{"compound": "MAX-phase V2GeC", "method": "LDA", "bulk modulus K [GPa]": 211, "expt.": "bulk modulus = 165 GPa (MAX phase)"}
{"compound": "BaMnF4", "space_group": "Cmc21", "method": "RPBE, Reuss's bound, as under hydrostatic pressure", "bulk modulus K [GPa]": 44}
{"compound": "rhombohedral K2Mg(CO3)2 (potassium magnesium carbonate)", "space_group": "R-3m, #166", "method": "revTPSS", "bulk modulus K [GPa]": 52, "expt.": "bulk modulus = 57 GPa (single crystal, synchrotron single-crystal XRD in a diamond-anvil cell)"}
{"compound": "delta-tungsten carbide", "method": "HSEsol", "bulk modulus K [GPa]": 441, "expt.": "bulk modulus = 384 GPa (WC-type (Bh), given as compressive modulus)"}
{"compound": "spinel FeV2O4", "method": "PBE0", "bulk modulus K [GPa]": 183}
{"compound": "cubic Eu (europium)", "space_group": "Im-3m, #229", "method": "PBE+D3", "bulk modulus K [GPa]": 16, "expt.": "Eu (bcc, Im-3m): bulk modulus = 8.3 GPa (300 K)"}
{"compound": "sinoite (disilicon dinitride oxide)", "method": "revTPSS", "bulk modulus K [GPa]": 127}
{"compound": "beta-magnesium silicide", "method": "r2SCAN", "bulk modulus K [GPa]": 59, "expt.": "bulk modulus = 55 GPa (Voigt average from measured stiffnesses)"}
{"compound": "cubic NdB6 (neodymium hexaboride)", "space_group": "Pm-3m, #221", "method": "r2SCAN0", "bulk modulus K [GPa]": 187, "expt.": "bulk modulus = 205 GPa (single crystal, 200 K, ultrasonic)"}
{"compound": "cubic Y3Ga5O12 (yttrium gallium garnet)", "space_group": "Ia-3d, #230", "method": "rev-vdW-DF2", "bulk modulus K [GPa]": 163, "expt.": "bulk modulus = 175 GPa (garnet, single crystal, from measured elastic constants, Brillouin scattering)"}
{"compound": "A15 trivanadium silicide", "method": "vdW-DF-cx", "bulk modulus K [GPa]": 209, "expt.": "bulk modulus = 171 GPa (300 K)"}
{"compound": "L12 ScAl3", "space_group": "Pm-3m", "method": "PBE", "bulk modulus K [GPa]": 87, "expt.": "bulk modulus = 99 GPa (L1_2, 298 K)"}
{"compound": "euclase (BeAlSiO4(OH))", "method": "r2SCAN+rVV10", "bulk modulus K [GPa]": 159, "expt.": "bulk modulus = 159 GPa (euclase, single crystal, isothermal, pressure derivative assumed 4, static compression)"}
{"compound": "rhombohedral praseodymium aluminate", "method": "r2SCANh", "bulk modulus K [GPa]": 210}
{"compound": "β′-CuZn", "method": "r2SCAN+rVV10", "bulk modulus K [GPa]": 142, "expt.": "bulk modulus = 116.2 GPa (298 K, adiabatic)"}
{"compound": "zircon-type terbium vanadate", "method": "vdW-DF-cx", "bulk modulus K [GPa]": 138, "expt.": "bulk modulus = 122 GPa (zircon, powder, 300 K, high-pressure synchrotron XRD)"}
{"compound": "α-molybdenum disilicide", "method": "PBE+D3", "bulk modulus K [GPa]": 223, "expt.": "bulk modulus = 193.5 GPa (tetragonal, about 96% dense, 6.041 g/cc)"}
{"compound": "β-lithium gallate", "method": "LDA", "bulk modulus K [GPa]": 100}
{"compound": "AlAs (aluminum arsenide)", "method": "revPBE", "bulk modulus K [GPa]": 65, "expt.": "bulk modulus = 77 GPa (zincblende)"}
{"compound": "α-chromium", "method": "r2SCAN, Reuss's bound at 300 K", "bulk modulus K [GPa]": 99, "expt.": "bulk modulus = 160 GPa (bcc)"}
{"compound": "tetragonal PbBrF (lead fluorobromide)", "space_group": "P4/nmm, #129", "method": "HSE06+D3, Reuss's bound, as under hydrostatic pressure", "bulk modulus K [GPa]": 49}
{"compound": "B1 sodium iodide", "method": "revPBE", "bulk modulus K [GPa]": 12, "expt.": "bulk modulus = 15.1 GPa (rocksalt, 293 K)"}
{"compound": "cubic NbRh3", "space_group": "Pm-3m, #221", "method": "revTPSS", "bulk modulus K [GPa]": 284}
{"compound": "orthorhombic dinickel silicide", "method": "HSE06, Reuss's bound, as under hydrostatic pressure", "bulk modulus K [GPa]": 184, "expt.": "bulk modulus = 147 GPa (orthorhombic Pbnm, x-ray diffraction)"}
{"compound": "monoclinic NdPO4 (neodymium phosphate)", "space_group": "P2_1/c, #14", "method": "vdW-DF3-opt2", "bulk modulus K [GPa]": 124, "expt.": "bulk modulus = 127 GPa (polycrystal)"}
{"compound": "hexagonal cadmium sulphide", "method": "r2SCAN0", "bulk modulus K [GPa]": 64, "expt.": "bulk modulus = 62.7 GPa (wurtzite)"}
{"compound": "manganese metasilicate clinopyroxene", "method": "r2SCAN+D4", "bulk modulus K [GPa]": 81, "expt.": "bulk modulus = 102 GPa (clinopyroxene P21/c)"}
{"compound": "NASICON-type RbTi2(PO4)3", "method": "MS2", "bulk modulus K [GPa]": 126, "expt.": "bulk modulus = 104 GPa (R-3c, single crystal, high-pressure single-crystal XRD)"}
{"compound": "Os", "space_group": "P63/mmc", "method": "PBEsol, Reuss's bound at 300 K, on the crystal relaxed again in that", "bulk modulus K [GPa]": 423, "expt.": "bulk modulus = 373 GPa (hcp, 298 K, annealed)"}
{"compound": "cubic perovskite potassium manganese fluoride", "method": "HSE06+D3", "bulk modulus K [GPa]": 70, "expt.": "bulk modulus = 64.89 GPa (cubic perovskite, 298 K, adiabatic, from single-crystal elastic constants, ultrasonic pulse)"}
{"compound": "fluorite-type AuGa2", "method": "r2SCAN", "bulk modulus K [GPa]": 88}
{"compound": "ilmenite magnesium titanate", "system": "based on the r2SCAN crystal structure", "method": "RPA", "bulk modulus K [GPa]": 176, "expt.": "bulk modulus = 161 GPa (single crystal, high-pressure single-crystal X-ray diffraction)"}